r²SCAN predicts that Co₃Ni₈ [C2/m, No. 12] has a calculated VBM–CBM gap of 0.00 eV.
HSE06@PBE predicts that the (001) surface of rocksalt sodium hydride (11.9 Å thick layer) has a calculated VBM–CBM gap of 4.10 eV.
HSE gives the (101) surface of ZrPd5In4 [P4/mmm] (9.8 Å film) a calculated VBM–CBM gap of 0.00 eV.
r2SCAN+SOC gives K2AgAuS2 [Amm2] a calculated VBM–CBM gap of 1.06 eV.
SOGGA gives the (010) surface of CuGeNO [Pmc2₁, No. 26] (13.5 Å thick layer) a calculated VBM–CBM gap of 0.55 eV.
HSE gives ordered PbTe₀.₅Se₀.₅ [Pmma, No. 51] a calculated VBM–CBM gap of 0.00 eV. Experiment gives PbTe0.5Se0.5 (alloy, Fm-3m) a band gap of 0.3 eV (300 K, optical gap).
TM predicts that AgLi2AsTe4 [I-42m] has a calculated VBM–CBM gap of 0.26 eV.
HISS gives the (100) surface of Cu₃Ni [I4/mmm, No. 139] (5.3 Å thick layer) a calculated VBM–CBM gap of 0.00 eV. Experimentally, bulk Cu0.75Ni0.25 (alloy, Fm-3m) has a band gap of 0 eV (metallic, no gap).
WC gives Ba₂CaO₆Ru [Fm3̄m, No. 225] (remark: not the ground state) a calculated VBM–CBM gap of 0.00 eV.
r²SCAN predicts that the (010) surface of PtPd2Cu [Cmcm] (7.7 Å film) has a calculated VBM–CBM gap of 0.00 eV.
HSE predicts that ordered Sn₀.₅Ge₃.₅C [I4̄m2, No. 119] has a calculated VBM–CBM gap of 0.00 eV.
mTASK predicts that the (001) surface of silver(I) sulfite (Ag₂SO₃) [P2₁/c, No. 14] (4.7 Å thick layer) has a calculated VBM–CBM gap of 3.71 eV. In the lab, bulk Ag2SO3 (P21/c) shows an optical gap of 3.31 eV (powder, UV-vis diffuse reflectance).
HISS+SOC gives an ultrathin sheet of PtSe₆SnTi [P312, No. 149] (thickness of 4 layers) a calculated VBM–CBM gap of 1.08 eV.
HSE gives ordered In₃Se₀.₅S₀.₅ [P2/m, No. 10] a calculated VBM–CBM gap of 0.00 eV.
SOGGA predicts that the (010) surface of CsF₃Na₂ [Immm, No. 71] (11.4 Å thick layer) has a calculated VBM–CBM gap of 4.88 eV.
r²SCAN gives Cr2B [I4/mcm] a calculated VBM–CBM gap of 0.00 eV. Experimentally, it has a band gap of 0 eV (tetragonal, metallic, no gap).
GGA-PBEsol gives the (112̄0) surface of lanthanum fluoroselenide (LaSeF) [P6₃/mmc, No. 194] (4.2 Å thick layer) a calculated VBM–CBM gap of 1.85 eV. In experiments on bulk LaSeF (P63/mmc), the band gap is 2.81 eV (powder, diffuse reflectance).
HISS gives a (100) film of Co3PtPd2 (about 11 Å thick (on the ordered crystal's own axes), with Ir for the outermost Pd) a calculated VBM–CBM gap of 0.00 eV.
LDA gives the (112̄0) surface of AlCoIr₂ [P3m1, No. 156] (4.1 Å thick layer) a calculated VBM–CBM gap of 0.00 eV.
r²SCAN predicts that H₄PdRb₂ [I4/mmm, No. 139] has a calculated VBM–CBM gap of 2.95 eV.
r²SCAN gives the (110) surface of Ba₅Ga [P4/mmm, No. 123] (5.8 Å thick layer) a calculated VBM–CBM gap of 0.00 eV.
HSE12 predicts that the (100) surface of stannite Cu₂GeHgS₄ (10.9 Å thick layer) has a calculated VBM–CBM gap of 0.21 eV. Experimentally, bulk Cu2GeHgS4 (high-temperature orthorhombic, Pmn21) has a band gap of 1.6 eV.
r2SCAN+D3(BJ) predicts that Bi₂Sb₄Se₄Te₅ [Cm, No. 8] has a calculated VBM–CBM gap of 0.23 eV.
HISS predicts that the (100) surface of Ag2Cu3 [P4/mmm] (6.9 Å film) has a calculated VBM–CBM gap of 0.00 eV.
HSE12s predicts that AgCdInSe3 [Cm] has a calculated VBM–CBM gap of 0.89 eV.
HISS+SOC predicts that Cu₃La₄Pt [Pmm2, No. 25] has a calculated VBM–CBM gap of 0.00 eV.
MS1 gives the (100) surface of SrScSn [P4/nmm] (7.2 Å film) a calculated VBM–CBM gap of 0.00 eV.
vdW-DF3-opt2 gives the (110) surface of Y3PdAg2 [P4/mmm] (7.5 Å film) a calculated VBM–CBM gap of 0.00 eV.
HSE gives Cl₆HgK₂Mn [P1̄, No. 2] (remark: not the ground state; doubtful: the cells may differ in a second way, such as a distortion that only some of them made, so their differences needn't come from the stated change) a calculated VBM–CBM gap of 2.53 eV.
HSE gives the (100) surface of In2AlAsSb2 [I-4m2] (8.8 Å film) a calculated VBM–CBM gap of 1.35 eV.
GGA-PBEsol gives AgPrSb₂ [P4/nmm, No. 129] a calculated VBM–CBM gap of 0.00 eV.
sX-LDA predicts that PbS₄Sn₂Zn [P1, No. 1] has a calculated VBM–CBM gap of 0.99 eV.